According to DFT (PBEsol), α-SrSi2 ((111)-plane biaxial strain: -4.5%) (remark: without LO-TO splitting) has a highest optical phonon frequency at Γ of 475 cm^-1.
At the DFT (PBE) level, trigonal InAlN2 [#156] shows a volume of 13.3 Å³ per atom.
At the DFT (PBE) level, monoclinic Ta2VMoP4 [#6] (-2% strain applied along the [010] axis) shows a DOS near EF (about ±0.2 eV) of 0.394 states/eV per atom, an E_strain of 3.982 meV per atom and a uniaxial normal stress (compression negative) of -4.126 GPa.
At the PET-MAD-S 1.6 (machine-learned potential) level, monoclinic InAlGaP3 [#8] shows a G_Hill of 41.35 GPa, a polycrystalline Young's modulus (Hill) of 104.7 GPa, a Poisson's ratio νH in the Hill approximation of 0.266, a Vickers hardness (empirical model) of 6.244 GPa, a polycrystalline longitudinal elastic wave velocity vl of 5.833 km s⁻¹ and a polycrystalline transverse sound velocity of 3.293 km s⁻¹.
According to DFT (PBE), anti-Ruddlesden-Popper Ba4Sb2O [I4/mmm] has a volume of 36.8 Å³ per atom. Experiment gives it a volume of 33.55 Å³/atom (diffraction).
According to MS2, orthorhombic Sn4C3Ge [#38] (remark: doubtful: it includes the strain energy of another functional's geometry) has a ΔEf of 0.80 eV/atom.
According to DFT (PBE), hexagonal Zr3Ti2Si3 [#193] has a volume of 17.6 Å³ per atom.
According to DFT (r2SCAN), monoclinic Ge3Si13 [#8] (remark: doubtful) has a conduction-band effective mass of 0.29 m0.
At the PET-OMat-S (machine-learned potential) level, monoclinic Zr2TiN3 [#12] shows an E − E(C2/m order, 44% unlike pairs) of -5.040 meV per atom.
At the MACE-MPA-0 (machine-learned potential) level, Ge2Si5C5 [Cm] (remark: doubtful: it relaxed to a cell whose proportions differ from the given one's by over 8%) shows a volume of 12.7 Å³ per atom.
At the DFT (PBE) level, rhombohedral Ti2Fe4InAs [#166] shows an a-axis lattice constant of 4.185 Å, a length of lattice vector c of 20.47 Å, a D_calc of 8.162 g/cm³ and an average nearest-neighbor distance of 2.458 Å.
At the MACE-MPA-0 (machine-learned potential) level, cubic SnS [#225] (with the lattice vectors of PbS) shows a polycrystalline longitudinal elastic wave velocity vl of 3.824 km s⁻¹, a polycrystalline transverse sound velocity of 2.154 km s⁻¹ and a ΘD (elastic) of 237.1 K. As measured, unstrained SnS (Pnma) has a longitudinal speed of sound of 3715 m/s (ultrasonic pulse echo) and a transverse speed of sound of 1701 m/s (ultrasonic pulse echo). As measured, unstrained SnS (orthorhombic, Pnma) has a Debye temperature of 270 K (80 K).
At the DFT (r2SCAN) level, PdRuOs4 [Cmme] (remark: doubtful: it includes the strain energy of another functional's geometry) shows a ΔEf of 0.59 eV/atom.
At the SevenNet-l3i5 (machine-learned potential) level, Pt3PdSi4 [Pm] (+3.6% biaxial strain in the (100) plane) shows a volume of 15.9 Å³ per atom.
According to DFT (PBE), orthorhombic SmFe2S4 [#66] has a ΔEf of -1.20 eV/atom.
According to r2SCAN+D3(BJ), cubic Te [#221] (under +1.5% shear between [110] and [001]) (remark: doubtful: the differences between the cells may be largely numerical noise or rounding) has a DOS near EF (about ±0.2 eV) of 0.549 states/eV per atom.
At the DFT (PBE) level, hexagonal Mg14AlSb [#187] shows a volume of 22.5 Å³ per atom.
According to DFT (PBE), orthorhombic Cd2Zn6SeS5Te2 [#35] ((001)-plane biaxial strain: +2%) has a conduction-band effective mass of 0.11 m0.
According to rSCAN, SnZnSi2O6 [C2/c] (+0.75% biaxial strain in the (100) plane) has a conduction-band effective mass of 1.15 m0.
According to PET-OMAD-S (machine-learned potential), monoclinic Ti4GeSi7 [#5] (+1.5% strain applied along the [001] axis) has a volume of 14.1 Å³ per atom.
According to DFT (PBEsol), monoclinic Ta4Co7Cu [#12] ((100)-plane biaxial strain: -1%) has a volume of 12.2 Å³ per atom.
At the PET-OMat-S (machine-learned potential) level, cubic Ti2Ga6C [#225] shows a minimum optical phonon frequency ω_min at the Γ point (imaginary modes negative) of -185.3 cm^-1.
According to DFT (PBE), tetragonal Cs3ZnCl5 [#140] (-1.5% strain applied along the [110] axis) (remark: doubtful) has a directionally averaged hole effective mass (harmonic mean) of 2.168 m0.
According to SevenNet-0 (machine-learned potential), wurtzite InAs [P63mc] (+1% biaxial strain in the (0001) plane) (remark: without LO-TO splitting) has a highest optical phonon frequency at Γ of 186 cm^-1. Measurements on InAs (P63mc) find a highest zone-centre phonon of 217.2 cm⁻¹ (nanostructure, 78 K, Raman scattering).
According to DFT (PBE), fluorite-type BaF2 ((110)-plane biaxial strain: -3%) (remark: doubtful) has an E_strain of 12.02 meV per atom.
According to WC, ferroelectric orthorhombic HfO2 (+2.4% equibiaxial strain in (010), other strain components zero) has a directionally averaged hole effective mass (harmonic mean) of 2.027 m0, an E_strain of 18.43 meV per atom and a mean biaxial stress (tension positive) of 10.18 GPa.
At the DFT (PBE) level, monoclinic Sc2InAlN4 [#8] (under an applied pressure of 10 GPa) shows a conduction-band effective mass of 0.53 m0.
According to MACE-MPA-0 (machine-learned potential), trigonal NbTa2 [#164] has a volume of 18.8 Å³ per atom.
According to PBE0@PBE, monoclinic In2GeSiO7 [#8] has a calculated band gap of 4.70 eV.
According to PET-OMAD-S (machine-learned potential), tetragonal CaBSnN [#129] has a volume of 17.0 Å³ per atom.
At the DFT (PBEsol) level, CrSb [P63/mmc] (on the lattice of CrAs) shows a DOS near EF (about ±0.2 eV) of 0.692 states/eV per atom, an average electron speed at the Fermi level of 3.230 10⁵ m/s, an electron spin polarization in an energy window around EF of 5.18 % and a largest atomic spin magnetic moment of 1.910 μ_B. In experiments on unstrained CrSb (NiAs type, P63/mmc), the ordered moment is 2.8 μB (for Cr, neutron diffraction).
At the PET-OMat-S (machine-learned potential) level, trigonal CdCu3S4 [#156] shows a minimum optical phonon frequency ω_min at the Γ point (imaginary modes negative) of 32.46 cm^-1.